- Tl2PdF3Br (Amm2): r2SCAN+SOC ΔEf -1.46 eV atom⁻¹
- Ru2LaAsP (I4mm): DFT (LDA) ΔEf -0.93 eV atom⁻¹
- aluminum antimonide (AlSb) (P6_3/mmc), (0001) plane strained biaxially by +2%: MACE-MPA-0 (machine-learned potential) (remark: without LO-TO splitting) highest optical phonon frequency at Γ 223 cm^-1 [observed: unstrained AlSb (F-43m): highest zone-centre phonon = 319 cm⁻¹ (infrared reststrahlen reflectivity)]
- Ta8Ge3C (P422): DFT-HSE06 K0 229 GPa
- AuMoHf2 (Fm-3m): DFT-HSE06 (remark: without LO-TO splitting) highest optical phonon frequency at Γ 178 cm^-1
- Ga7Hg (Fm-3m): DFT-PBEsol ΔEf 0.04 eV atom⁻¹
- VO2 (P63mc): BEEF-vdW atomic volume 11.8 Å³ per atom [observed: VO2 (P21/c): volume = 9.79 Å³/atom (diffraction)]
- ZnCdMg4O6 (Pm): DFT-PBEsol average high-frequency dielectric constant 3.105, static refractive index n(0) averaged over directions 1.762
- Ga2NiRhLa (I-4m2): DFT-PBEsol ρλ perpendicular to the c-axis 17.14 10⁻¹⁶ Ω m², c-axis resistivity scaling figure of merit (ρ0λ) 7.844 10⁻¹⁶ Ω m², Hill-averaged Poisson ratio 0.333, vL (polycrystal) 4.483 km/s, transverse wave speed cT in a polycrystalline solid 2.245 km/s, θD^el 287.6 K
- AlRu2Sc2 (Immm): MACE-MPA-0 (machine-learned potential) ΔEf -0.54 eV atom⁻¹
- Pd5CuTi2 (I4/mmm), (001) plane strained biaxially by -1.2%: DFT-r2SCAN (remark: doubtful: two programs disagree under PBEsol) density of states within about 0.2 eV of the Fermi energy 0.676 states/eV per atom
- AuPtY2 (P4/mmm): DFT-HSE06 K0 102 GPa